Simulation summary

Within r²SCAN, SnSc2CdO6 [R3, no. 146] is found to have a cell volume per atom of 12.4 Å^3/atom.
Within LAK, TiNi3SiGe [P-6m2] (at 6 GPa) is found to have a calculated electronic band gap of 0.00 eV.
ordered Ta0.5Nb0.5C [P-6m2, no. 187] was studied in r²SCAN (remark: doubtful), where its mean Fermi velocity ⟨v_F⟩ equals 4.747 10⁵ m/s.
alpha-Cu2BaSe2 was studied in evGW0@r2SCAN, where its calculated electronic band gap equals 1.20 eV. Experimentally, it has a band gap of 1.63 eV (diffuse reflectance).
Pt3Ni5 [I-4m2, no. 119] was studied in MACE-MPA-0 (machine-learned potential), where its incompressibility equals 218 GPa.
Within MVS, PdNiSr2Te4 [C2/m, no. 12] is found to have an electronic DOS in a window of about ±0.2 eV centered on the Fermi energy of 0.396 states/eV per atom.
Within r2SCAN+SOC, V2TiSSe5 [P3m1, no. 156] is found to have a net magnetic moment μ of 0.23 Bohr magnetons per atom.
Within r²SCAN, Hf2ZrPd4Ge2Si2 [Immm] is found to have a heat of formation of -0.85 eV per atom.
Li2O [Pnma] (at 4 GPa) was studied in HSE06+BSE, where its binding energy of the first direct exciton equals 1.002 eV, its E_opt (first bright exciton) equals 7.027 eV and its n(589 nm) with excitonic effects equals 1.791. In experiments on Li2O (antifluorite (C1), Fm-3m) at ambient pressure, the refractive index is 1.644 (at 589 nm).
Within r2SCAN+rVV10, Pb3P2O8 [C2/m, no. 12] is found to have a cell volume per atom of 13.3 Å^3/atom. Experiment gives Pb3P2O8 (C2/c) a volume of 13.91 Å³/atom (298 K, diffraction).
BaAl2PbO6 [R-3] was studied in B1WC, where its calculated direct gap E_g,dir equals 4.490 eV.
Within LDA, ZrPb2O6 [P-3m1, no. 164] (remark: doubtful: it includes the strain energy of another functional's geometry) is found to have a heat of formation of -1.99 eV per atom.
Within r²SCAN, Cu3Au5 [P4/mmm, no. 123] is found to have an electronic DOS in a window of about ±0.2 eV centered on the Fermi energy of 0.263 states/eV per atom.
Within PET-MAD-S 1.6 (machine-learned potential), Bi3Ba7N2 [I4/mmm, no. 139] is found to have a heat of formation of -1.02 eV per atom.
Within vdW-DF-C09, CdBa2O3 [I4/mmm, no. 139] (on the lattice of Sr2CdO3) is found to have an incompressibility of 161 GPa.
Ga8N4P2SbAs [Cm, no. 8] was studied in r²SCAN, where its electronic DOS in a window of about ±0.4 eV centered on the Fermi energy equals 0.095 states/eV per atom.
D019 AlTi3 (+3.6% shear strain between [1-100] and [0001]) was studied in EAM (force field), where its energy difference ΔE with respect to the unstrained lattice equals 1.792 meV per atom and its τ_shear equals 0.862 GPa.
C2H16Ga9N [P21] was studied in rVV10, where its heat of formation equals 0.15 eV per atom.
SnGa2ZnO6 [R3, no. 146] (+1% uniaxial strain along [11-20]) was studied in LDA (remark: doubtful), where its harmonic mean of the directional hole effective masses equals 1.990 m0.
Within revTPSS, Zr3O [P6_322, no. 182] (+1% biaxial strain in the (0001) plane) is found to have an electronic DOS in a window of about ±0.2 eV centered on the Fermi energy of 0.702 states/eV per atom.
CuSrS2 [Cmcm, no. 63] was studied in GGA-PBEsol, where its electronic DOS in a window of about ±0.2 eV centered on the Fermi energy equals 0.143 states/eV per atom.
Within GW (G0W0 from HSE06), MoMg2O4 [C2/c, no. 15] is found to have a calculated electronic band gap of 2.69 eV.
Within HSE, ordered Ta0.5Nb0.5W0.5Mo0.5 [F-43m, no. 216] (+1.5% uniaxial strain along [001]) is found to have an electronic DOS in a window of about ±0.2 eV centered on the Fermi energy of 0.589 states/eV per atom, a mean Fermi velocity ⟨v_F⟩ of 7.869 10⁵ m/s, an energy difference ΔE with respect to the unstrained lattice of 2.290 meV per atom and a uniaxial stress (tension positive) of 3.198 GPa.
Within non-SCC DFTB+LJ (tight binding), h-BN [P6_3/mmc, no. 194] (+0.5% uniaxial strain along [1-100]) (remark: doubtful) is found to have a harmonic mean of the directional hole effective masses of 0.943 m0.